γ-Si3N4 (space group Fd-3m), +1.8% shear strain between [001] and [110] by AM05 → ΔE vs. the undeformed cell 2.818 meV atom⁻¹, shear stress 6.031 GPa
gallium monosulfide, 2D sheet, +1.6% uniaxial strain in its plane, at right angles to a shortest lattice vector, other dimensions held by revPBE+D3(BJ) → ionization potential (IP) 6.20 eV
YScN2 (space group P4/mmm) by LDA → lowest Γ-point phonon frequency excluding acoustic modes (imaginary reported as negative) -138.0 cm-1
Ga4N3Cl3, 2D sheet, +2% uniaxial strain along a shortest lattice vector by PBE+D3(BJ) (remark: doubtful) → conduction band minimum below the vacuum level 4.29 eV
lithium hafnium oxide (Li8HfO6) (space group R-3, No. 148), +1% uniaxial strain along [0001] by GGA-PBE → conduction-band effective mass 1.56 m_0
TaNb5 intermetallic (space group P2/m, No. 10) by PET-MAD-S 1.6 (machine-learned potential) → atomic volume 18.2 Å³ per atom
Hf5N5O2 (space group C2/m) by LDA → electronic DOS in a window of about ±0.4 eV centered on the Fermi energy 0.125 states/eV per atom
tantalum vanadium nitride (Ta5V5N12) (space group P321, No. 150) by GGA-PBE → electronic DOS in a window of about ±0.4 eV centered on the Fermi energy 0.324 states/eV per atom, spin polarization near EF 55.69 %, largest local magnetic moment (spin contribution) 0.946 Bohr magnetons
InAlNSb (space group P3m1, No. 156) by r²SCAN → formation energy per atom -0.10 eV/atom
Cs2Zn3N2S (space group P6/mmm, No. 191) by HSE06@PBE → calculated minimum vertical band gap 0.989 eV
rock-salt niobium(IV) carbide (space group Fm-3m, No. 225) by GGA-PBEsol → electronic DOS in a window of about ±0.2 eV centered on the Fermi energy 0.360 states/eV per atom, mean carrier speed at the Fermi energy 8.196 10⁵ m/s
GaB3N3As (space group Pmm2, No. 25) by SevenNet-l3i5 (machine-learned potential) (remark: doubtful: it includes the strain energy of another functional's geometry) → formation energy per atom -0.20 eV/atom
PtNiGeSi (space group Pmn2_1, No. 31), +2.4% biaxial strain in the (100) plane, other dimensions held by LDA → ΔE vs. the undeformed cell 17.62 meV atom⁻¹, average in-plane stress (tensile positive) 8.010 GPa
α-cadmium(II) sulfate by SevenNet-0 (machine-learned potential) → atomic volume 13.1 Å³ per atom [lab value: volume = 12.12 Å³/atom (diffraction)]
NbWS3Se (space group P3m1, No. 156), -2.4% biaxial strain in the (0001) plane by GFN1-xTB (tight binding) → ΔE vs. the undeformed cell 11.38 meV atom⁻¹, average in-plane stress (tensile positive) -4.801 GPa
beta-bismuth fluoride by SevenNet-0+D3(BJ) (machine-learned potential) → formation energy per atom -2.46 eV/atom [lab value: formation enthalpy = -899.6 kJ/mol (solution calorimetry)]